First-principles data

| formula | symmetry | system | method | remark | cell volume per atom [Å3/atom] | expt. |
|---|---|---|---|---|---|---|
| MgO | Fm-3m | +0.75% uniaxial strain along [110] | rigid-ion Morse (force field) | - | 9.6 | unstrained MgO (Fm-3m): volume = 9.34 Å³/atom (diffraction) |
| tetragonal ZrSe2 | No. 137 | - | r2SCAN | - | 24.1 | - |
| trigonal Ga2AlN2As | No. 156 | - | PBEsol | - | 14.1 | - |
| hexagonal BaPt5 | No. 191 | - | rSCAN | - | 19.4 | - |
| monoclinic ScTaCl8 | No. 3 | +1% biaxial strain in the (001) plane | PBE+D3(BJ) | doubtful | 27.1 | - |
| monoclinic Cs2AlGaS4 | No. 5 | - | PBEsol | - | 30.2 | - |
| ScPb2SbO6 | Fm-3m | +3% biaxial strain in the (001) plane | SevenNet-l3i5 (machine-learned potential) | - | 14.3 | - |
| GeC | R-3m | - | LDA | - | 15.3 | - |